According to HSE06, Rb₂KScCl₆ (Fm-3m) has a calculated smallest valence-to-conduction band separation at the same k-point of 5.71 eV.
According to HSE06, LuAgSe2 (P-3m1) has a calculated smallest valence-to-conduction band separation at the same k-point of 2.54 eV.
According to HSE06, MgCd₂TeO₆ (P2₁/c) has a calculated smallest valence-to-conduction band separation at the same k-point of 3.35 eV.
At the HSE06 level, SrS₄O₁₃ (P1) shows a calculated smallest valence-to-conduction band separation at the same k-point of 7.39 eV.
According to r2SCAN, CaSO₄ (I4₁/a) has a calculated smallest valence-to-conduction band separation at the same k-point of 6.89 eV.
According to HSE06, Ta₂O₅ (I4₁/amd) has a calculated smallest valence-to-conduction band separation at the same k-point of 4.31 eV. When Ta2O5 (Amm2) is measured, the band gap is 4.0 eV (powder, diffuse reflectance).
According to HSE06, BeGeN₂ (Pmc2₁) has a calculated smallest valence-to-conduction band separation at the same k-point of 4.81 eV. Measurements on BeGeN2 (Pmc21) find a band gap of 4.9 eV (powder, diffuse reflectance).
According to HSE06, Rb₂SiSb₂ (Ibam) has a calculated smallest valence-to-conduction band separation at the same k-point of 1.38 eV.
According to HSE06, GeO2 (I-42d) has a calculated smallest valence-to-conduction band separation at the same k-point of 6.03 eV. In the lab, GeO2 (rutile, P42/mnm) shows a band gap of 4.6 eV (single crystal, spectroscopic ellipsometry).
According to HSE06, LiYAg₂P₂ (P-3m1) has a calculated smallest valence-to-conduction band separation at the same k-point of 1.37 eV.
According to HSE06, AgGeBr₃ (R3c) has a calculated smallest valence-to-conduction band separation at the same k-point of 2.92 eV.
According to HSE06, InCrS3 (R3c) has a calculated smallest valence-to-conduction band separation at the same k-point of 1.74 eV.
According to PBE0, Ba₃Nb₆Si₄O₂₆ (P31m) has a calculated smallest valence-to-conduction band separation at the same k-point of 5.30 eV and a ρ of 4.51 g/cc.
At the HSE06 level, Rb₂Hg₂PdCl₈ (C2/m) shows a calculated smallest valence-to-conduction band separation at the same k-point of 3.31 eV.
At the HSE06 level, CdSiSe₂S (C2/m) shows a calculated smallest valence-to-conduction band separation at the same k-point of 3.15 eV.
According to HSE06+D3, AlGeSe (P-3m1) has a calculated smallest valence-to-conduction band separation at the same k-point of 1.53 eV, a ρ of 4.24 g/cc and an energy relative to competing phases of 13 meV/atom.
At the HSE06 level, Cs2PtI4 (P42/mnm) shows a calculated smallest valence-to-conduction band separation at the same k-point of 2.37 eV.
At the HSE06 level, LiBe₂AlC₂ (R3m) shows a calculated smallest valence-to-conduction band separation at the same k-point of 2.68 eV.
According to HSE06, KIn(CO3)2 (R-3) has a calculated smallest valence-to-conduction band separation at the same k-point of 5.99 eV, a ρ of 3.40 g/cc and an energy relative to competing phases of -106 meV/atom.
At the HSE06 level, SrPoO₃ (R3c) shows a calculated smallest valence-to-conduction band separation at the same k-point of 3.00 eV, a ρ of 6.61 g/cc and an energy relative to competing phases of 15 meV/atom.
At the r2SCAN+D4 level, Hg₂SCN (C2/m) shows a calculated smallest valence-to-conduction band separation at the same k-point of 1.14 eV.
According to HSE06, Na3Sm2(BO3)3 (Ama2) (remark: 4f levels left out) has a calculated smallest valence-to-conduction band separation at the same k-point of 5.63 eV.
According to HSE06, Cs2HgTiF6 (Fm-3m) has a calculated smallest valence-to-conduction band separation at the same k-point of 3.25 eV.
At the r2SCAN+rVV10 level, Cs₂GeTeSe₂ (C2/m) shows a calculated smallest valence-to-conduction band separation at the same k-point of 1.74 eV.